Calculations on BaSr₂GaO₄F (space group I4/mcm, #140) with r2SCAN meta-GGA yield a total magnetic moment per atom of 0.00 μ_B/atom. Calculations on Ag2CdSiTe3Se (space group P1) with r2SCAN meta-GGA yield a shear elastic modulus of 14 GPa and an E-modulus of 38 GPa. Calculations on NaGeP (space group P6₃mc, #186) with the study of doping limits (r2SCAN+rVV10, against HSE06's band edges) yield a p-type dopability limit above the valence band edge of -0.31 eV, an n-type doping limit below the CBM of -0.25 eV and a larger of the n-type and p-type doping limits of -0.25 eV. Calculations on Zr4Co7Ga6 (space group Im-3m) with r2SCAN meta-GGA yield an E_f of -0.39 eV per atom. Calculations on Nb5S8 (space group P312) with r2SCAN meta-GGA yield a volume per atom of 18.9 Å³/atom. Calculations on Mn on Mo's site in Sr3MoO6 (space group R-3) with the study of a defect (r2SCAN, against HSE06's band edges) yield a formation energy of the defect with the Fermi level at mid-gap, under growth conditions that favour it of 2.43 eV. With r2SCAN+rVV10, we obtain for perovskite HoVO₃ a volume per atom of 11.0 Å³/atom. In experiments on it, the volume is 11.35 Å³/atom (diffraction). With HSE06 hybrid DFT, we obtain for HgGa₄Sb₄Te (space group R3m, #160) a total magnetic moment per atom of 0.00 μ_B/atom. With r2SCAN meta-GGA, we obtain for the (110) surface of Sr4Al6O12Se (space group I-43m) a valence band maximum below the vacuum level of 3.80 eV. With derived from the study of a defect (r2SCAN, against HSE06's band edges), and from the study of self-trapping (r2SCAN, with the carrier's self-interaction removed), we obtain for Na₃B₅O₈S (space group P2₁/c, #14) an energy cost of replacing a hole with a proton of 0.25 eV. With r2SCAN meta-GGA, we obtain for K₂AuAs (space group Cmcm, #63) an E_f of -0.63 eV per atom. With r2SCAN+D4, we obtain for GeAsSe (space group Pnna, #52) a D_calc of 4.83 g/cc and an energy above the convex hull of competing phases of -23 meV per atom. Experimentally, it has a density of 5.03 g/cm³ (X-ray density, X-ray diffraction). Calculations on TiTa₃ (space group Cmmm, #65) with r2SCAN meta-GGA yield a volume per atom of 17.9 Å³/atom. Calculations on SrLa2Fe6Si6 (space group I4/mmm) with r2SCAN meta-GGA yield a D_calc of 5.56 g/cc, an energy above the convex hull of competing phases of 57 meV per atom, a cohesion energy of 4.78 eV per atom and a total density of states (TDOS) at E_F of 0.48 per eV per atom. With r2SCAN meta-GGA, we obtain for GdRhTe (space group F4̄3m, #216) a D_calc of 9.19 g/cc, an energy above the convex hull of competing phases of -40 meV per atom and a cohesion energy of 5.12 eV per atom. Calculations on the (101) surface of Hf4C2O (space group C2/m) with r2SCAN meta-GGA yield a vacuum work function of 3.05 eV. With r2SCAN meta-GGA, we obtain for Hf9W4Co (space group P63/mmc) a volume per atom of 19.6 Å³/atom. Calculations on MgIn₂GeN₄ (space group Pmn2₁, #31) with evGW0 from r2SCAN yield a minimum direct band gap (evGW0) of 2.45 eV. With r2SCAN+rVV10, we obtain for Ca₃₅AuN₁₂Te₁₈ (space group P1, #1) (remark: the magnetic order is undecided) a largest site-resolved magnetic moment of 0.55 μ_B, a net magnetization of 0.01 T and a magnetic energy difference ΔE = E_other − E_FM (lowest-energy other order) of -1 meV per magnetic atom. Calculations on Mg3ZnS4 (space group Pmn21) with HSE06 hybrid DFT yield a calculated electronic band gap of 4.29 eV. Calculations on BiInSe₃ (space group R3m, #160) with HSE06 hybrid DFT yield a calculated smallest direct band-gap energy E_g,dir of 1.27 eV and a calculated E_g^SOC of 0.65 eV. As measured, BiInSe3 (alloy, R-3m) has a band gap of 0.85 eV (film, optical). Calculations on rhombohedral Bi2Se3 (space group R-3m) with r2SCAN+rVV10 yield an exfoliation energy (E_exf) of 18.5 meV/Å². With r2SCAN meta-GGA, we obtain for the NiIr₁₄ (111) surface (space group P4₂/mnm, #136) (NSP calculation) (remark: perhaps lowered by a distortion) a specific surface energy of 1.84 J m-2. Calculations on the RbGdHgS₃ (130) surface (space group Cmcm, #63) with r2SCAN+rVV10 yield a specific surface energy of 0.43 J m-2.